PBE run on NaCl-type CdTe finished: density of states within about 0.2 eV of the Fermi level = 0.439 states/eV per atom, mean Fermi velocity = 5.438 10⁵ m/s, energy relative to the wurtzite structure = 177.5 meV/atom
MACE-MPA-0 (machine-learned potential) run on C2GeW [R3m] finished: shear modulus (Hill average) = 68.37 GPa, Young's modulus (Hill average) = 182.7 GPa, elastic constant C11 = 284.3 GPa, elastic constant C12 = 102.6 GPa, elastic constant C13 = 150.6 GPa, elastic constant C33 = 309.7 GPa
LDA run on rock-salt CaS [Fm-3m], (111) biaxial strain, ε = +1.6% finished: volume = 22.0 Å³ per atom; vs experiment: unstrained CaS (Fm-3m): volume = 23.03 Å³/atom (diffraction)
PBEsol on HSE06 bands+SOC run on BInPSb [R3m] finished: hole mobility at 300 K (in the basal plane) = 1181 cm²/(V s), hole mobility at 300 K (along c) = 343.2 cm²/(V s), hole mobility at 300 K (in the strained plane, on average) = 1181 cm²/(V s), hole mobility at 300 K (normal to the strained plane) = 343.2 cm²/(V s)
PBEsol run on MgSe2Zn [R-3m], uniaxial strain ε = -3.6% along [0001] finished: mean transverse strain = 0.873 %
MACE-MPA-0+D3(BJ) (machine-learned potential) run on ScInN2 [R3m] finished: elastic constant C44 = 35.00 GPa, Poisson's ratio (Hill average) = 0.350, longitudinal speed of sound in a polycrystal = 5.985 km/s, transverse speed of sound in a polycrystal = 2.875 km/s, elastic Debye temperature = 389.8 K
r²SCAN run on AuGa2 [Fm-3m] finished: bulk modulus = 85 GPa
PET-OMat-S (machine-learned potential) run on LiO2Tl [I4_1/amd] finished: volume = 12.5 Å³ per atom
r²SCAN run on β-LiAl [Fd-3m], -2% biaxial strain in the (001) plane finished: volume = 15.6 Å³ per atom
PBEsol run on Ni3O [P6_322] finished: formation energy = -0.05 eV per atom
HSE06@PBE run on zinc-blende TeZn, P = 1.5 GPa finished: calculated band gap = 2.36 eV; vs experiment: TeZn (F-43m) at ambient pressure: band gap = 2.3 eV (bulk)
r2SCAN+D4 run on AlInN2 [R3m], at the lattice parameters of GaAlN2 finished: calculated smallest direct gap = 1.790 eV; vs experiment: Al0.5In0.5N (alloy, wurtzite, P63mc): optical gap = 2.56 eV (film, sputtered on sapphire, degenerate n-type 10^20-10^21 cm-3, Burstein-Moss shifted)